| Formula | Symmetry | System | measured | Functional | Result |
|---|---|---|---|---|---|
| BaSrBi4O12 | C2/m, monoclinic | (001)-plane biaxial strain: -1.6% | - | PET-OMat-S (machine-learned potential) | volume 17.3 Å³ per atom |
| NiAg5 | Cmmm | - | - | SevenNet-l3i5 (machine-learned potential) | lowest optical phonon at the zone centre (negative if imaginary) 92.83 cm⁻¹ |
| MnNi7 | P-6m2, hexagonal | - | - | DFT (PBEsol) | density of states within about 0.2 eV of the Fermi level 1.462 states/eV per atom; spin polarisation near the Fermi level -63.24 %; largest spin moment on one atom 3.084 μB |
| FePt6Pd | Pmm2, orthorhombic | cell parameters taken from FeCo6Pd | - | hybrid DFT (HSE06) | net moment 0.75 μB per atom |
| Sr9Cd4Bi9 | Pbam, orthorhombic | (010)-plane biaxial strain: +1% | - | MACE-MPA-0 (machine-learned potential) | volume 36.0 Å³ per atom |
| B3Al5As3Sb5 | R3m | - | - | DFT (r2SCAN) | energy of formation 0.02 eV per atom |
| GaAl3BAs5 | R3m, rhombohedral | ordered R3m structure with 14% unlike-atom pairs | - | PET-MAD-S 1.6+D3(BJ) (machine-learned potential) | volume 20.7 Å³ per atom |
| Ir4Al5 | P-1, triclinic | - | - | hybrid DFT (HSE06) | calculated band gap 0.00 eV |
| CaH2 | Fm-3m, cubic | - | CaH2 (Pnma): volume = 12.25 Å³/atom (150 K, diffraction) | LAK | volume 13.3 Å³ per atom |
| La4Pd3Li | Pmm2, orthorhombic | - | - | PET-OMAD-S (machine-learned potential) | energy of formation -0.60 eV per atom |
| Nb4Al | Fmmm, orthorhombic | - | - | vdW-DF2 | density of states within about 0.2 eV of the Fermi level 0.982 states/eV per atom |
| TbPtC2 | Amm2, orthorhombic | uniaxial strain ∥ [100]: +2%, transverse dimensions constant | - | DFT (r2SCAN) | calculated band gap 0.00 eV |